Calculated properties

LaInSb in #129
functional: r2SCAN+rVV10
ρ: 6.42 g/cm^3
formation energy with respect to competing phases: 90 meV per atom
cohesive energy: 4.15 eV per atom
electronic density of states at the Fermi level N(E_F): 0.28 per eV per atom

SrTi3O7 in #11
functional: HSE06 hybrid DFT
calculated band gap: 4.60 eV

Ti15TeO32 in #42
functional: r2SCAN meta-GGA
calculated band gap: 1.35 eV

WAl in #129
functional: r2SCAN meta-GGA
bulk modulus B: 200 GPa

domeykite (copper(I) arsenide)
functional: r2SCAN meta-GGA
bulk modulus B: 113 GPa

InVI3 in #194
functional: r2SCAN+rVV10
atomic volume: 35.0 A^3/atom

In4Ga5P9 in #119
functional: r2SCAN meta-GGA
formation energy per atom: -0.43 eV per atom

cubic indium(III) arsenide in #216
functional: r2SCAN+rVV10
calculated band gap: 0.13 eV
experiment: band gap 0.36 eV (cubic, 300 K)

MgSi4C4O in #156, (11-20)-oriented surface
functional: DFT (PBEsol)
γ_surf: 2.88 J m⁻²

MgIr3Ge2 in #62
functional: r2SCAN meta-GGA
bulk modulus B: 148 GPa

NaNi5Ge3 in P4/mmm
functional: r2SCAN meta-GGA
shear modulus μ: 42 GPa
Young modulus: 114 GPa

titania-II
functional: r2SCAN meta-GGA
calculated minimum direct band gap: 3.08 eV
experiment: TiO2 (anatase, I41/amd): smallest direct gap 3.5 eV

Cs3As in P63cm, (0001) surface
functional: r2SCAN+rVV10
remark: may be polar
γ_surf: 0.30 J m⁻²

LuTi2N2 in #71, dilute limit of Cu doping
functional: r2SCAN meta-GGA
solution energy of Cu: 2.92 eV
enthalpy of solution of Cu at saturation: 3.08 eV
volume change per Cu solute atom: -0.5 Å^3
change in heat of solution ΔH_sol on going from the elemental reference to saturation: 0.15 eV

ZrSe2 (zirconium(IV) selenide) in #227
functional: HSE06 hybrid DFT
calculated band gap: 0.66 eV
experiment: ZrSe2 (P-3m1): band gap 1.12 eV (single crystal, optical absorption)

BaLa5Sb2Te4 in #123
functional: r2SCAN+rVV10
specific surface energy of the easiest face in its most favourable termination: 0.46 J m⁻²
work function ϕ of the energetically favoured termination of the easiest-to-form crystal face: 2.04 eV

Na3Zn4InF12 in #6
functional: r2SCAN+rVV10
atomic volume: 12.1 A^3/atom

Be2BPN4 in #20, (1 1 0)-oriented surface
functional: r2SCAN meta-GGA
γ_surf: 0.80 J m⁻²

Tb3Pd3Ga8 in #63, (0 1 0)-oriented surface
functional: r2SCAN meta-GGA
non-dissociative H2 adsorption energy with the r2SCAN functional: -0.16 eV

Re3Co in #194, (10-10)-oriented surface
functional: r2SCAN meta-GGA
γ_surf: 2.96 J m⁻²

Li2Ni3O6 in #12
functional: r2SCAN meta-GGA
atomic volume: 9.0 A^3/atom

Bi2CuSbO4(TeO3)2 in P-1, (010) surface
functional: r2SCAN meta-GGA
γ_surf: 0.36 J m⁻²

Li2Ti4N5 in #164
functional: r2SCAN meta-GGA
net magnetic moment μ: 0.00 μB per atom

TlIn3(OH)8F4 in P-1
functional: HSE06+D3
formation energy per atom: -1.51 eV per atom

CsTiCl3 (cesium trichlorotitanate(III)) in #221
functional: r2SCAN+U
shear modulus μ: 21 GPa
Young modulus: 52 GPa

PbThO4 in P21/c
functional: HSE06+D3
net magnetic moment μ: 0.00 μB per atom

Cs6SbTe5O11F7 in P-1
functional: r2SCAN+rVV10
energy gain upon hole self-trapping: 1.42 eV
energy of the self-trapped hole level above the valence band maximum: 3.03 eV

InSbTe3 in P321
functional: r2SCAN+rVV10
atomic volume: 33.5 A^3/atom

cubic perovskite SrFeO3 in Pm-3m, neutral O vacancy, O-rich
functional: r2SCAN+U
energy of formation: 0.79 eV

Sn2SiO4 in #9
functional: r2SCANh
calculated minimum direct band gap: 2.59 eV
calculated electronic band gap E_g with SOC included: 2.54 eV
ρ: 4.78 g/cm^3
formation energy with respect to competing phases: 149 meV per atom

Zn2Be2Se3S in #31
functional: HSE06 hybrid DFT
calculated minimum direct band gap: 3.69 eV

CaHg2In in #225
functional: r2SCAN+rVV10
atomic volume: 23.8 A^3/atom